Formula, Space group, System, experimental value, Functional, Remark, Volume per atom [Å^3/atom]
InGaN2, R3m, -, -, HSE06 hybrid DFT, -, 13.4
Al4P3As, P-4m2, +1.6% axial strain in the [100] direction, -, GFN1-xTB (tight binding), -, 21.6
Pd2CuAl, Cmmm, -, -, PET-OMat-S (machine-learned potential), -, 14.0
K4SeSO6, P3m1, -, -, OFR2, -, 18.1
HgGaSe2, R-3m, -, -, WC, -, 21.4
Sc2Te3, C2/c, -, "Sc2Te3 (Fddd): volume = 29.41 Å³/atom (298 K, diffraction)", HSE06 hybrid DFT, -, 30.1
GeSi2, P3m1, -2.4% axial strain in the [0001] direction, -, GFN1-xTB (tight binding), -, 22.4
VPt2Ag, P4/mmm, -, -, r2SCAN+rVV10, -, 14.9
In2N, P6_3mc, -, -, DFT (PBEsol), -, 17.0
Mg3CdTe4, P-43m, -1.5% axial strain in the [111] direction, -, OFR2, -, 33.0
SnSiO4, Cmmm, at a pressure of 15 GPa, -, rigid-ion Morse (force field), -, 9.6
HfS3, P21/m, +3% uniaxial strain along [100], -, HSE06+D3, -, 21.0
MgBeSn2P2As2, P1, +3% equibiaxial strain in (001), -, HSE06 hybrid DFT, -, 24.1
Mo2Rh, Fd-3m, -, -, r2SCAN meta-GGA, -, 15.6
PbZrO3, R-3, -, "PbZrO3 (Pbam): volume = 14.27 Å³/atom (100 K, diffraction)", mBEEF, doubtful: it relaxed to a cell whose proportions differ from the given one's by over 8%, 18.2
LiPdP, F-43m, -, -, MACE-MPA-0 (machine-learned potential), -, 15.4
Gd2MnCo2, Immm, -, -, r2SCAN meta-GGA, -, 19.1
CdSnGe2As4, I-4, -, -, DFT (PBEsol), -, 26.3
KNaIn2Br4, P2/m, -, -, MACE-MPA-0 (machine-learned potential), -, 36.0
CsTlGeCl5Br, Imm2, -, -, r2SCAN+SOC, -, 29.3
Ga2Al2PAs3, Fmm2, -0.75% biaxial strain in the (001) plane, -, PET-OMat-S (machine-learned potential), -, 22.7
CsRb2KS2, P-4m2, +2.4% axial strain in the [100] direction, -, PBEsol+D3(BJ), -, 36.0
N2S3O2, C2/c, at a pressure of 2 GPa, -, r2SCAN+D3(BJ)-ATM, -, 15.2
Pd5SiAs, P4/mmm, -, -, DFT-LDA, -, 14.6
TiCoAl, I4mm, -, -, AM05, -, 13.2
BaMgO2, P4/nmm, at a pressure of 4 GPa, -, HSE06 hybrid DFT, -, 14.5
Cd4MgZnSe5Te, Cm, -, -, r2SCAN meta-GGA, -, 28.4
ZrHf2SSe5, P3m1, -1.5% axial strain in the [11-20] direction, -, rVV10, -, 25.1
CuRhS2, P-3m1, -, -, PET-OMat-S (machine-learned potential), -, 15.3
Hf2Ti3VN6, P-3m1, -, -, DFT (PBEsol), -, 9.9
Zn4As2IBr, I-4, -1.6% equibiaxial strain in (100), -, DFT (PBEsol), -, 25.2
CdAlSbSe, R3m, -, -, r2SCAN meta-GGA, -, 29.1